| compound | space group | system | measured | functional | computed band gap [eV] |
|---|---|---|---|---|---|
| SrAg2AuGa4 intermetallic | #139 | - | - | v2-sregTM | 0.0 |
| CoNi8 | I4/mmm | - | - | HISS | 0.0 |
| NaAgH2S2 | #6 | - | - | GW (G0W0@PBEsol) | 2.9 |
| Na3TeF | Pm-3m | - | - | HSE06 hybrid DFT | 3.1 |
| barium lead cobalt germanide BaPbCoGe2 | #107 | - | - | r2SCAN+rVV10 | 0.0 |
| lithium gold fluoride LiAu2F4 | #227 | - | - | HSE06 hybrid DFT | 0.0 |
| lead cadmium sulfide PbCdS2 | #156 | - | - | DFT (PBEsol) | 1.0 |
| CN6O | #62 | - | - | HSE06+D3(BJ) | 4.9 |
| In2AlPAs2 | #6 | -1% strain applied along the [001] axis | - | HSE06 hybrid DFT | 1.2 |
| TaNbTe | P4mm | - | - | vdW-DF3-opt1 | 0.0 |
| YCu7O12 | Im-3 | - | - | DFT (PBEsol) | 0.0 |
| Fe3PtNi4 intermetallic | #12 | -4.5% biaxial (010) strain at constant perpendicular cell length | - | PBEsol+DMFT | 0.0 |
| HSbS2 | #12 | - | - | r2SCAN+D3(BJ) | 1.5 |
| HfSSe | #12 | under an applied pressure of 6 GPa | - | B1WC | 0.8 |
| RhC6N6H3 | #162 | +2.4% biaxial (0001) strain at constant perpendicular cell length | - | HSE06 hybrid DFT | 6.8 |
| zircon-type scandium vanadate | - | +3% biaxial (001) strain at constant perpendicular cell length | unstrained ScVO4 (I41/amd): optical gap 3.49 eV (77 K, lowest band of the luminescence excitation spectrum) | r2SCAN meta-GGA | 3.0 |